## rock-salt MgSe (Fm$\bar{3}$m, no. 225), +2.4% uniaxial strain along [001]
r2SCAN results
density: 4.131 g/cm³
mean nearest-neighbor separation: 2.722 Å
smallest first-neighbour distance of selenium: 2.722 Å
maximum first-shell Se–neighbour separation r$_{max}$: 2.802 Å
average transverse strain: -0.519 %
experiment: unstrained MgSe (rock salt, Fm-3m): density 4.21 g/cm³

## Ag$_2$Ba$_2$S$_2$Se (C2/m, no. 12)
PBEsol results
calculated band gap: 1.02 eV

## V$_4$NbZr (F$\bar{4}$3m, no. 216)
OFR2 results
cell volume per atom: 15.5 Å³ per atom

## Ba$_2$NaKBr$_6$ (R3, no. 146), -0.75% biaxial strain in the (0001) plane
r2SCAN results
cell volume per atom: 39.3 Å³ per atom

## Be$_4$Se$_3$O (P$\bar{4}$3m, no. 215)
AM05 results
cell volume per atom: 14.0 Å³ per atom

## Hg$_2$Cd$_4$SSe$_5$ (P3m1, no. 156)
PBEsol results
remark: without LO-TO splitting
highest Γ-point phonon frequency: 257 cm-1

## TiNbZn2 (P4/mmm), -1% uniaxial strain along [100]
HSE06 results
cell volume per atom: 15.6 Å³ per atom

## GaAuTe$_2$ (I$\bar{4}$2d, no. 122)
SOGGA results
lowest zone-centre optic mode frequency (negative when imaginary): 23.63 cm-1

## AlCuBe$_2$Te$_4$ (I$\bar{4}$2m, no. 121)
r2SCAN results
a-axis lattice constant: 5.839 Å
c: 11.73 Å
density: 5.138 g/cm³
mean nearest-neighbor separation: 2.506 Å
smallest first-neighbour distance of tellurium: 2.479 Å
maximum first-shell Te–neighbour separation r$_{max}$: 2.620 Å

## CdI2-type HfS$_2$, at 8 GPa
LDA results
lowest zone-centre optic mode frequency (negative when imaginary): 177.9 cm-1

## CdMgLi$_2$N$_2$ (R3m, no. 160)
r2SCAN results
cell volume per atom: 11.3 Å³ per atom

## Sn2Se5 (C2/m)
BEEF-vdW results
heat of formation: -0.15 eV/atom

## AlTiC (P4/nmm, no. 129)
PBEsol+DMFT results
largest lasting magnetic moment of any d shell in the paramagnetic regime: 0.084 μB
maximum short-time (τ = 0) d-shell moment: 1.520 μB
quasiparticle mass renormalization: 1.063

## ZnN6 (C2), -2.4% biaxial strain in the (001) plane
PBEsol results
E$_{strain}$: 2.358 meV atom⁻¹
average of the two in-plane principal stresses (tension taken as positive): -1.119 GPa

## GaKF$_4$ (P4/mmm, no. 123)
PET-MAD-S 1.6 (machine-learned potential) results
cell volume per atom: 14.9 Å³ per atom
experiment: GaKF4 (Pnma): volume 14.56 Å³/atom (diffraction)

## Ga$_2$AgCuBr$_8$ (C2, no. 5)
PBEsol results
remark: without LO-TO splitting
highest Γ-point phonon frequency: 272 cm-1

## InAuTe$_2$ (P1, no. 1)
r²SCAN-L results
cell volume per atom: 32.9 Å³ per atom

## CdBa$_2$B$_2$O$_6$ (C2/m, no. 12), +2% uniaxial strain along [010]
PBEsol results
ε(0): 13.5

## Ga$_2$AgPd$_2$ (P$\bar{3}$m1, no. 164)
PET-OMat-S (machine-learned potential) results
bulk modulus: 103 GPa

## VNbCN (R-3m)
HSE03 results
calculated band gap: 0.00 eV

## GaAlNP (P3m1)
r2SCAN results
a-axis lattice constant: 3.501 Å
c: 11.46 Å
density: 3.869 g/cm³
mean nearest-neighbor separation: 2.044 Å
smallest first-neighbour distance of gallium: 2.096 Å
maximum first-shell Ga–neighbour separation r$_{max}$: 2.356 Å

## Pb4HgSTe4 (R3m)
HSE06 results
heat of formation: -0.28 eV/atom

## tetragonal Ru$_2$Ge$_3$
PBEsol results
remark: without LO-TO splitting
highest Γ-point phonon frequency: 331 cm-1

## In$_2$Ni$_3$Se$_2$ shandite
r2SCAN results
lowest zone-centre optic mode frequency (negative when imaginary): 75.81 cm-1